| Compound | Symmetry | experiment | Functional | Remark | ΔH_f [eV per atom] |
|---|---|---|---|---|---|
| trigonal Hf2TaNbS8 | P3m1 | - | r2SCAN+rVV10 | - | -1.5 |
| tetragonal Sc5Pt4Sn | P4/mmm | - | PET-OMat-S (machine-learned potential) | - | -1.1 |
| Au3RuF7 | Imm2 | - | r2SCAN | doubtful: it includes the strain energy of another functional's geometry | -1.2 |
| Cu8InSn2 | C2/m | - | HSE06 | - | 0.0 |
| tetragonal ordered Ge0.625Si0.375 | P-4m2 | - | HSE06 | doubtful: it includes the strain energy of another functional's geometry | 0.0 |
| hexagonal CaPdSb | P63/mmc | - | PBEsol+SOC | doubtful: it includes the strain energy of another functional's geometry | -0.8 |
| Ta3Ag | Pm-3n | - | SevenNet-0 (machine-learned potential) | - | 0.2 |
| orthorhombic ordered Sn0.5Ge0.5Pb4 | Imm2 | - | PET-OMat-S (machine-learned potential) | - | 0.3 |
| tetragonal LaZnAlGaGe | P4mm | - | r2SCAN | - | -0.5 |
| BeHg3TeS3 | Amm2 | - | HSE06 | - | -0.3 |
| tetragonal Pt5Ag | P4/mmm | - | PBEsol | - | 0.0 |
| monoclinic Ag2HgZrS2Te2 | C2 | - | r2SCAN | - | -0.5 |
| hexagonal CaGd3Cd12 | P-6m2 | - | r2SCAN | - | -0.3 |
| tetragonal RbPbCl3 | I4/mcm | - | WC | - | -1.6 |
| cubic Pd3In | Fm-3m | Pd3In (I4/mmm): formation enthalpy -212.6 kJ/mol (powder, 320 K, liquid-tin solution calorimetry) | HSE06 | doubtful: it includes the strain energy of another functional's geometry | -0.6 |
| hexagonal LaRh6Ge4 | P-6m2 | - | rMS-RPBEl | doubtful: it includes the strain energy of another functional's geometry | -0.8 |